DFT results

formula  symmetry  case  method  remark  calculated band gap [eV]  measured
CrPd4  I4/m  (110) surface, 12.9 Å film  HISS  not the ground state  0.00  -
Hf4C3N  -  film, in (110) orientation,, roughly 11 Å in thickness, corresponding to a {100} face of the cubic parent  HSEsol  -  0.00  -
orthorhombic Ga5Co2Sr  No. 71  (100) facet, thickness t = 7.9 Å  HSE12  -  0.00  -
tetragonal IrRu2Hf3  No. 123  -  HSEsol  -  0.00  -
YFBr2  P63/mmc  -  r²SCAN+D3(BJ)  -  4.27  -
tetragonal SnPb4S5  No. 87  (100) facet, thickness t = 9.3 Å  HISS+SOC  doubtful: the cells may differ in a second way, such as a distortion that only some of them made, so their differences needn't come from the stated change  1.50  bulk Pb0.8Sn0.2S (alloy, Pnma): band gap 1.22 eV (295 K, diffuse reflectance)
tetragonal MnTl2SiSe4  No. 121  -  DFT-HSE06  not the ground state  1.10  -
tetragonal Nb8Ta  No. 139  (100) facet, thickness t = 4.9 Å  DFT-PBEsol  -  0.00  -
monoclinic Pt6Y2Si  No. 12  (100) facet, thickness t = 9.3 Å  DFT-HSE06  -  0.00  -
orthorhombic Zn4La  No. 63  (110) facet, thickness t = 10.6 Å  DFT-HSE06  -  0.00  -
VGeSb  P4/nmm  (100) surface, 3.6 Å film  HSEsol  doubtful  0.42  -
rhombohedral In2Li3  No. 166  -  AM05  -  0.00  -
tetragonal Pt4Rh5Fe  No. 123  -  DFT-PBEsol  not the ground state  0.00  -
tetragonal RhIrLaAs2  No. 129  -  DFT-HSE06  -  0.00  -
orthorhombic MoW6Ta5  No. 71  (001) facet, thickness t = 20.3 Å  DFT-HSE06  -  0.00  -
Sc5CO5  C2/m  (100) surface, 4.7 Å film  HSEsol  -  0.00  -
MnSn  P6/mmm  (10-10) surface, 12.3 Å film  HISS  -  0.00  -
tetragonal Rh4Ru  No. 87  (001) facet, thickness t = 7.5 Å  mBEEF  -  0.00  -
monoclinic BiSBr (bismuth sulfobromide)  No. 11  nanosheet, 3-layer slab  DFT (LDA)  -  1.27  bulk BiSBr (Pnma): optical gap 1.96 eV (optical absorption)
monoclinic SnSSe  No. 15  -  HISS  -  2.11  SnSSe (alloy, P-3m1): band gap 1.59 eV (nanostructure, diffuse reflectance)
monoclinic SnW2TaS8  No. 8  -  HSE06+D3(BJ)  -  0.00  -
Ruddlesden-Popper Fe2Sr3O6  No. 139  (101) facet, thickness t = 3.7 Å  DFT-HSE06  not the ground state  3.49  -
tetragonal Zn4Ag  No. 87  (110) facet, thickness t = 8.7 Å  DFT-r2SCAN  -  0.00  -
monoclinic Sn2Au3Pd4  No. 12  (010) facet, thickness t = 4.1 Å  DFT-PBEsol  -  0.00  -
tetragonal ZnAgTe2  No. 122  (110) facet, thickness t = 4.4 Å  DFT-HSE06  -  0.00  -
tetragonal AlMo2W  No. 131  -  DFT-HSE06  -  0.00  -
tetragonal ZnNi2Mo  No. 123  (110) facet, thickness t = 7.4 Å  r²SCAN+rVV10  -  0.00  -
Fe4Co3Pd  I4/mmm  -  HISS  -  0.00  -
CaAuSb  P63mc  -  DFT-PBEsol  -  0.00  -
SrMgPdAg  R3m  -  HISS+SOC  -  0.00  -
orthorhombic CoFe3Mn  No. 44  (110) facet, thickness t = 7.9 Å  DFT-HSE06  -  0.00  -
RbHI2  I4/mcm  -  DFT-HSE06  -  4.71  -